Simulation summary

Crystal, Symmetry, System, Functional, Remark, Result, experimental value
ordered NaBa0.5Sr0.5Sb, P-4m2, -, DFT-r2SCAN, -, direction-averaged hole mass m_h (harmonic mean) 1.112 mₑ, -
SrZrO3, P6_3/mmc, -, DFT-r2SCAN, -, largest normal-mode wavenumber at the simulation cell's Brillouin-zone center 879.5 cm^-1, -
ordered Rb0.75K0.25H, Cmmm, -, r²SCAN+D3(BJ), -, ΔH_f -0.30 eV atom⁻¹, -
ordered GaTe0.75Se0.25, Pm, shear strain of +3% between the [100] and [010] directions, r²SCAN+D3(BJ), without LO-TO splitting, maximum zone-center phonon frequency (no LO-TO splitting) 291 cm^-1, -
AgCuTl2S4, I-42m, -, DFT (LDA), -, frequency of the lowest Γ-point optical mode (negative values denote imaginary frequencies) 42.70 cm^-1, -
ordered Ga0.5Al0.5N, P4/nmm, pressure: 4 GPa, PET-OMat-S (machine-learned potential), -, average lattice thermal conductivity at 300 K 15.94 W/(m K); κ_L perpendicular to c at 300 K 16.91 W/(m K); κ_L along the c axis at 300 K 14.00 W/(m K); orientation-averaged phonon thermal conductivity at 300 K for isotopically pure material 16.03 W/(m K), -
ordered Hg0.25Mg0.75Te0.75Se0.25, Pm, -, DFT-PBEsol, -, bulk modulus B_0 39 GPa, -
Cd2SnSiAs4, I-42m, +2.4% uniaxial strain along [100], HSE12s, -, E_strain 2.468 meV atom⁻¹; axial stress under uniaxial loading (tensile positive) 1.301 GPa, -
Hg2CuTi-type Ti2CoSi, -, -, SevenNet-l3i5 (machine-learned potential), -, longitudinal sound speed in the polycrystalline material 5.507 km s⁻¹; aggregate shear-wave velocity V_S 1.951 km s⁻¹; Debye temperature derived from elastic moduli 276.0 K, -
SrAg5, F-43m, with the lattice vectors of LaAg5, DFT-r2SCAN, -, average nearest-neighbor distance 2.939 Å; mean bond length between the Sr site and its 16 nearest neighbours 3.308 Å, -
ordered Ac2NOBr0.5Cl0.5, C222, -, DFT-HSE06, doubtful: it includes the strain energy of another functional's geometry, formation energy referenced to the I-4m2 phases of Ac2NOBr and Ac2NOCl 1.020 meV atom⁻¹, -
TaRuNiCu, I-4m2, -, DFT-PBEsol, -, Debye temperature derived from elastic moduli 359.2 K, -
rhombohedral Sb, R-3m, +1.5% (10-10) biaxial strain, HSE12s, without LO-TO splitting, maximum zone-center phonon frequency (no LO-TO splitting) 169 cm^-1, "Sb (R-3m): highest zone-centre phonon 150 cm⁻¹ (at room temperature, by Raman spectroscopy, on crystalline antimony of 99.999% purity)"
Al6As5Sb, C222, pressure: 3 GPa, DFT-r2SCAN, -, distance from As to its farthest first-shell neighbor 2.449 Å; volumetric strain -3.764 %, -
TlSe-type TlInTe2, -, pressure: 4.5 GPa, DFT-HSE06, -, atomic volume 29.3 Å³/atom, TlInTe2 (I4/mcm) at ambient pressure: volume 32.38 Å³/atom (diffraction)
Pb2OFBr, Cmme, -, MS1, -, ΔH_f -1.48 eV atom⁻¹, -
ordered GeS0.25Se0.5Te0.25, P4mm, -, DFT-r2SCAN, -, computed band gap 0.32 eV, -
SbAsN6, R3, -, r²SCAN+D4, without LO-TO splitting, maximum zone-center phonon frequency (no LO-TO splitting) 895 cm^-1, -
TiNbMoZn, P4mm, uniaxially strained by -1% along [001], rVV10, -, atomic volume 16.4 Å³/atom, -
Na2ZnSnSeS3, Cm, -, DFT-r2SCAN, without LO-TO splitting, maximum zone-center phonon frequency (no LO-TO splitting) 336 cm^-1, -
Sn2Ge2SSe3, Pm, +3% biaxial strain in the (001) plane, r²SCAN+rVV10, -, lattice constant a 4.673 Å; cell parameter along the b axis 4.034 Å; lattice parameter c 10.96 Å; density ρ 5.240 g cm⁻³; average nearest-neighbor distance 2.607 Å; distance from tin to the closest atom in its first coordination shell 2.617 Å, -
RhIr2Al3, P4/mmm, -, DFT-r2SCAN, -, ΔH_f -1.08 eV atom⁻¹, -
ZrSnO4, I4_1/a, -, DFT-PBEsol, -, atomic volume 11.4 Å³/atom, -
AuP2, P2_1/c, -, DFT-PBEsol, -, bulk modulus B_0 63 GPa, -